When PbSn4S5 [I4/mmm] is calculated with r²SCAN (remark: doubtful: it includes the strain energy of another functional's geometry), the heat of formation is -0.44 eV per atom.
We ran GGA-PBEsol on Al2PbSnO6 [Pmm2] and found that its heat of formation is -1.62 eV per atom.
We ran SevenNet-l3i5 (machine-learned potential) on Sr2ZrSnO6 [P4/mcc] and found that its heat of formation is -2.73 eV per atom.
We ran DFT-LDA on Mo6AlGa [Pm-3] and found that its heat of formation is -0.24 eV per atom.
When SrHgPCl [Pmm2] is calculated with GGA-PBE, the heat of formation is -0.99 eV per atom.
When pyrite-type ruthenium ditelluride is calculated with GGA-PBEsol (remark: doubtful), the heat of formation is -0.31 eV per atom. In the lab, RuTe2 (Pa-3) shows a formation enthalpy of -121.1 kJ/mol (powder, 298.15 K, Knudsen effusion mass spectrometry at 860-1030 K).
When GeBi2Ga2S7 [P-3m1] is calculated with rVV10, the heat of formation is -0.48 eV per atom.
When Cd2Zn2S3Te [P3m1] is calculated with PBE+D3(BJ), the heat of formation is -0.57 eV per atom.
We ran PBE+D3(BJ) on indium(III) nitride and found that its heat of formation is 0.02 eV per atom. As measured, it has a formation enthalpy of -17 kJ/mol (298 K, Barin thermochemical tables).
We ran r²SCAN on HfZrC2 [R-3m] and found that its heat of formation is -1.12 eV per atom.
When Ge2NbAsTe5 [P3m1] is calculated with PET-OMat-S (machine-learned potential) (remark: doubtful: it includes the strain energy of another functional's geometry), the heat of formation is -0.10 eV per atom.
We ran GGA-PBEsol on BeCd2ZnSe4 [Pm] (remark: doubtful: it includes the strain energy of another functional's geometry) and found that its heat of formation is -0.49 eV per atom.